Simulation summary

- AlB4P3As2 (space group R3m), at 3 GPa: PET-OMAD-S (machine-learned potential) volume per atom 14 Å^3/atom
- SnSi4Ge2C (space group Cm): DFT (r2SCAN) volume per atom 19 Å^3/atom
- tetragonal Al5Cu (space group P4/mmm): r²SCAN+rVV10 volume per atom 15 Å^3/atom
- rhombohedral Al2B4N5As (space group R3): DFT (PBEsol) volume per atom 9 Å^3/atom
- trigonal ordered W0.75Mo0.25S0.5Se1.5 (space group P3m1), +1.5% (0001) biaxial strain: GFN1-xTB (tight binding) (remark: doubtful: it relaxed to a cell whose proportions differ from the given one's by over 8%) volume per atom 19 Å^3/atom
- trigonal InPd9Sb2 (space group P-3m1): SevenNet-0 (machine-learned potential) volume per atom 17 Å^3/atom
- BaLaGa2O6 (space group Fm-3m): DFT (PBEsol) volume per atom 12 Å^3/atom
- trigonal Hg3Cd3S2Se4 (space group P3m1): MS-B86bl volume per atom 29 Å^3/atom
- CdWN2 (space group P63mc): rev-vdW-DF2 volume per atom 12 Å^3/atom
- tetragonal Cu2SrO2 (space group I4_1/amd), -2% uniaxial deformation along [001]: PBEsol+D3 volume per atom 14 Å^3/atom
- orthorhombic ordered Zr0.5Ti0.5CoSi (space group Imma): DFT (PBEsol) volume per atom 14 Å^3/atom
- Al4AsBi3 (space group Pmm2): MACE-MPA-0 (machine-learned potential) volume per atom 30 Å^3/atom
- orthorhombic PbPd2Ca (space group Immm): HISS volume per atom 20 Å^3/atom
- tetragonal Zn3YCa2 (space group P4/mmm): optB88-vdW volume per atom 24 Å^3/atom
- monoclinic Ga4NAs3 (space group Cm): HISS volume per atom 19 Å^3/atom
- orthorhombic ordered Ga0.25Al0.75N (space group Amm2): DFT (PBEsol) volume per atom 11 Å^3/atom
- hexagonal Sr2Ge3Al (space group P-6m2): DFT (LDA) volume per atom 24 Å^3/atom
- orthorhombic Hf2PbSrS5O (space group Imm2): DFT (r2SCAN) volume per atom 22 Å^3/atom
- Sn2Cd2Se3Te (space group Pm): hybrid DFT (HSE06) volume per atom 32 Å^3/atom
- tetragonal AgPt3 (space group P4/mmm): DFT (PBEsol) volume per atom 15 Å^3/atom; vs experiment: AgPt3 (Pm-3m): volume 14.83 Å³/atom (diffraction)
- Y3InO (space group Pm-3m): SG4 volume per atom 21 Å^3/atom
- Ta3Mo (space group P2/m): EAM (force field) volume per atom 17 Å^3/atom
- CaAl2S4 (space group I422): PBEsol+SOC volume per atom 21 Å^3/atom
- Ti2V2NiZn (space group I-4m2): DFT (PBEsol) volume per atom 14 Å^3/atom